According to MACE-MPA-0+D3(BJ) (machine-learned potential), WMoSSe₃ in Cm, monoclinic has a cell volume per atom of 20 Å³ per atom.
According to HSE06, scandium aluminate in Cm, monoclinic has a calculated band gap Eg of 4.9 eV.
At the PBEsol level, α-iron shows a density of electronic states g(E) within roughly 0.2 eV on either side of the Fermi level of 0.938 states/eV per atom, an avg. Fermi velocity vF of 4.205 10⁵ m/s, a spin polarization around the Fermi energy of 44.79 % and a largest single-site spin moment (m_max) of 2.109 Bohr magnetons. As measured, it has an ordered moment of 2.2 μB (for Fe, neutron scattering).
At the HSE06@PBE level, a freestanding sheet of indium monosulfide in P6₃/mmc, hexagonal (1 monolayer) shows a valence band maximum below the vacuum level of 6.9 eV.
At the rVV10 level, a freestanding sheet of SnPtSe₄ in P2/m, monoclinic (1 monolayer) shows a cleavage energy Ecl of 0.5 J/m².
According to PBEsol, NbWGeSi3 in Pm has a lattice constant a of 4.644 angstrom, a lattice parameter b of 4.603 angstrom and a lattice constant c of 7.999 angstrom.
According to PBEsol, a (010) film of CoFe (about 12 Å thick ({110} on the underlying cubic axes), with W for the outermost Fe) has a net spin moment of 1.4 μB/atom.
According to PBE, the (100) surface of InCu3O2 in P2 (13.7 Å film) has an average nearest-neighbour interatomic distance of 1.923 angstrom, a slab thickness between the outermost nuclei of 12.11 angstrom and a closest atom–atom distance of 1.815 angstrom.